Calculated properties

AM05 predicts that tetragonal Mn₂CoIn (space group P4mm, #99) (remark: doubtful) has a volume of 13.2 Å³ per atom.
PBEsol predicts that orthorhombic HfNbN (space group Pmn2₁, #31) has a volume of 14.0 Å³ per atom.
WC gives Ta3Pd (space group Pm-3n) a volume of 17.0 Å³ per atom.
vdW-DF gives tetragonal Sc₃CuNi₂ (space group P4/mmm, #123) a volume of 16.5 Å³ per atom.
PBEsol predicts that hexagonal ordered K₀.₅Li₀.₅O (space group P6₃/mmc, #194) has a volume of 12.7 Å³ per atom.
SCAN+rVV10 predicts that rhombohedral Li₄SrP₂ (space group R3̄m, #166) (remark: doubtful: the cell isn't fully relaxed) has a volume of 17.6 Å³ per atom.
PET-OMat-S (machine-learned potential) predicts that orthorhombic SrCaIr₂Fe₂Ge₄ (space group C222, #21) has a volume of 18.1 Å³ per atom.
CAM-B3LYP predicts that trigonal ordered MgS₀.₅Te₀.₅ (space group P3m1, #156) ((0001) in-plane biaxial strain of +2.25%) has a volume of 28.5 Å³ per atom.
PBEsol gives tetragonal CuHg₂GaS₄ (space group I4̄, #82) a volume of 21.5 Å³ per atom.
Experiment gives unstrained ZnGeN2 (Pna21) a volume of 11.40 Å³/atom (diffraction). r²SCAN gives beta-NaFeO2-type zinc germanium nitride ((001) in-plane biaxial strain of +1.5%) a volume of 11.6 Å³ per atom.
LDA predicts that hexagonal Hf₂Zr₃NbN₆ (space group P6̄2m, #189) has a volume of 11.2 Å³ per atom.
vdW-DF gives tetragonal Ca₂Au₂SeTeF₂ (space group P4mm, #99) a volume of 21.2 Å³ per atom.
PBEsol gives orthorhombic La₂Ta₃NbIr₄ (space group C222, #21) a volume of 20.8 Å³ per atom.
PET-OMAD-S (machine-learned potential) gives orthorhombic Ir₂Rh (space group Immm, #71) a volume of 13.8 Å³ per atom.
CHGNet 0.3.0+D3(BJ) (machine-learned potential) predicts that monoclinic SrHfV₂O₈ (space group C2/m, #12) has a volume of 15.4 Å³ per atom.
PBEsol predicts that monoclinic Ba₂CuAgCd₂S₅ (space group Cm, #8) ((001) in-plane biaxial strain of +1.5%) has a volume of 23.0 Å³ per atom.
HSE06 gives tetragonal SrIrCoB₂ (space group I4̄m2, #119) a volume of 15.1 Å³ per atom.
r²SCAN predicts that cubic ZrAu₂Zn (space group Fm3̄m, #225) has a volume of 17.8 Å³ per atom.
When BaZnO2 (P3121) is measured, the volume is 17.00 Å³/atom (diffraction). r2SCAN+D3(BJ) predicts that trigonal barium zincate (space group P3₁21, #152) has a volume of 16.6 Å³ per atom.
HSE06 predicts that rhombohedral Lu₆TaO₁₂ (space group R3̄, #148) has a volume of 12.9 Å³ per atom.
r2SCAN+D3(BJ) gives monoclinic Sb₃GaSe₃STe₂ (space group Cm, #8) a volume of 28.3 Å³ per atom.
LDA predicts that cubic Ba₂ZnSeO₆ (space group Fm3̄m, #225) has a volume of 12.1 Å³ per atom.
vdW-DF3-opt2 predicts that orthorhombic CsRbAgSb (space group Ama2, #40) has a volume of 38.7 Å³ per atom.
r²SCAN predicts that monoclinic AgPbInS₃ (space group Cm, #8) has a volume of 27.2 Å³ per atom.
Experiment gives MgAl2O4 (Fd-3m) a volume of 9.42 Å³/atom (diffraction). r2SCAN0 predicts that CaTi2O4-type magnesium aluminate has a volume of 8.3 Å³ per atom.
PET-OMat-S (machine-learned potential) predicts that orthorhombic TaTiMo₂P₄ (space group Amm2, #38) has a volume of 15.0 Å³ per atom.
When BF2 (P21/c) at ambient pressure is measured, the volume is 14.07 Å³/atom (diffraction). rVV10 gives monoclinic BF₂ (space group P2₁/c, #14) (external pressure of 4 GPa) a volume of 11.0 Å³ per atom.
vdW-DF3-opt1 gives trigonal WMoS₃Se (space group P3m1, #156) (external pressure of 1 GPa) a volume of 17.9 Å³ per atom.
PBEsol gives tetragonal BeCu₂GeTe₄ (space group I4̄2m, #121) a volume of 25.1 Å³ per atom.
PBEsol gives Ta5NbN6 (space group P-6) a volume of 11.2 Å³ per atom.
TPSS predicts that RuCu3 (space group Cmmm) has a volume of 12.2 Å³ per atom.
GFN1-xTB (tight binding) gives monoclinic SnPbGe₁₀ (space group Cm, #8) a volume of 26.2 Å³ per atom.